DFT results

GGA-PBE run on zinc-blende InP (F-43m), Sn substituting for In, 6.25% Sn finished: unit cell dimension a = 5.978 angstrom, doped-site bond distance d_avg, averaged over the 4 nearest neighbours = 2.623 angstrom, per-atom volume change ΔV/V0 = 0.997 %
r2SCAN meta-GGA run on rhombohedral InScO3 (R3c), (11-20) facet, 5.5 Å film finished: γ_surf = 1.52 J m⁻²
PET-OMat-S (machine-learned potential) run on tetragonal ordered Si0.5Ge2.5C (P-42m) finished: E_f = 0.49 eV/atom
RPBE run on trigonal GaAlNP (P3m1), (11-20) facet, 8.6 Å film finished: ionisation energy = 4.89 eV
r2SCAN meta-GGA run on V2AlC MAX phase (P63/mmc), Zn substituting for Al, 25% Zn finished: D(E) averaged from about 0.4 eV below to about 0.4 eV above EF = 0.553 states/eV per atom
GGA-PBE run on NiO, (001) film, about 8 Å thick (remark: not the ground state) finished: D(E) averaged from about 0.2 eV below to about 0.2 eV above EF = 0.544 states/eV per atom, spin polarization near EF = -2.20 %, largest atomic spin magnetic moment = 1.478 μ_B
r2SCAN meta-GGA run on monoclinic In6PAs5 (Cm), neutral antisite P on the As sublattice (site 4 of 5), 36-atom cell, from the pure elements finished: defect formation energy = 0.06 eV
DFT-LDA run on brookite TiO2, (010) facet, 4.6 Å film finished: ionisation energy = 8.44 eV [measured: TiO2 (anatase, I41/amd): ionisation energy = 7.3 eV (valence band maximum relative to vacuum)]
HSE06@PBE run on monoclinic Y2HfSiO7 (Cm) finished: calculated minimum direct band gap = 6.455 eV
PBE+D3 run on monoclinic Te2Se (C2), (100) facet, 18.0 Å film finished: γ_surf = 0.33 J m⁻²
rev-vdW-DF2 run on WMo3Se4Te4 (P3m1), S substituting for Te (site 1 of 4), 1 in 16 finished: ΔE_sub = -1.20 eV
GGA-PBE run on cubic TaNiSi (F-43m), neutral antisite Si on the Ni sublattice, 24-atom cell finished: D(E) averaged from about 0.4 eV below to about 0.4 eV above EF = 0.545 states/eV per atom
GGA-PBE run on monoclinic Na2CoSnO4 (C2/m) finished: magnetic moment per atom = 0.38 μB per atom
PBEsol+D3(BJ) run on ZnO (F-43m) finished: volume = 11.5 Å3/atom [measured: ZnO (P63mc): volume = 11.90 Å³/atom (293 K, diffraction)]
PET-MAD-S 1.6 (machine-learned potential) run on orthorhombic MgPb (Pmma), (001) facet, 21.4 Å film (remark: doubtful) finished: γ_surf = 0.37 J m⁻²
r2SCAN+rVV10 run on 1T-SnSe2, neutral Cu interstitial defect, 27-atom cell, Se-rich (remark: doubtful: it includes the strain energy of another functional's geometry) finished: defect formation energy = 0.56 eV